Simulation summary

With vdW-DF-C09, we obtain for InSb3Te6 (R3m) a ΔH_f of -0.17 eV per atom.

With DFT-PBE, we obtain for B3 HfN (+1% biaxial strain in the (110) plane) an electronic DOS in a window of about ±0.2 eV centered on the Fermi energy of 0.324 states/eV per atom and an average band velocity magnitude at E_F of 7.398 10⁵ m/s.

With DFT-PBE, we obtain for CdGeNP (P3m1) a ΔH_f of 0.11 eV per atom.

With DFT-PBE, we obtain for MgTaO3 (Pm-3m) a Poisson's ratio from the Hill-averaged bulk and shear moduli of 0.404.

With DFT-PBEsol, we obtain for Sr₃MgHF₇ (Amm2) an electron band mass of 1.45 m₀.

With PET-OMat-S (machine-learned potential), we obtain for a two-dimensional structure of VSeTe a ΔH_f of -0.55 eV per atom.

Calculations on KH2PO3Te (Cm) with DFT (r2SCAN) (remark: doubtful: it includes the strain energy of another functional's geometry) yield a ΔH_f of -1.44 eV per atom.

When unstrained SrRuO3 (Pnma) is measured, the band gap is 0 eV (a metal, no gap). With DFT-PBE, we obtain for tetragonal SrRuO₃ (I4/mcm) (+3% uniaxial strain along [001], other dimensions held) a computed electronic band gap of 0.00 eV.

With DFT-PBEsol, we obtain for Cs₂NaMnF₆ (Fm3̄m) a net magnetic moment μ of 0.40 Bohr magnetons per atom.

With LAK, we obtain for NiRu₃Si₈ (Pm3̄m) a ΔH_f of -0.19 eV per atom.

Calculations on BaTlSiH (P3m1) with DFT-PBEsol (remark: doubtful) yield a mean distance between the Tl site and its first-shell neighbors of 2.091 Å.

Experiment gives Ga3AlN4 (alloy, P63mc) a band gap of 3.95 eV (film, 106 nm, 300 K, spectroscopic ellipsometry). With DFT (r2SCAN), we obtain for Ga3AlN4 (P3m1) a computed direct gap E_g,dir of 2.574 eV.

Calculations on Sn3Si5 (P3m1) with DFT-PBE yield a softest optical mode frequency at q = 0 (negative if unstable) of 34.69 cm-1.

Experimentally, unstrained Ga0.75In0.25Sb (alloy, F-43m) has a band gap of 0.5 eV (polycrystal, 300 K, electrical and optical). Calculations on InGa₃Sb₄ (Pm) (-4.5% uniaxial strain along [001]) with DFT-PBEsol yield a computed electronic band gap of 0.00 eV.

With DFT-PBEsol, we obtain for BaCaRu₂O₆ (P4/mmm) an electronic DOS in a window of about ±0.2 eV centered on the Fermi energy of 0.520 states/eV per atom, a spin polarization around the Fermi energy of 5.89 % and a largest atomic spin magnetic moment of 1.161 μ_B.

Calculations on Ga₅PSb₄ (P4/mmm) with SCAN (remark: doubtful) yield an electronic DOS in a window of about ±0.2 eV centered on the Fermi energy of 0.455 states/eV per atom.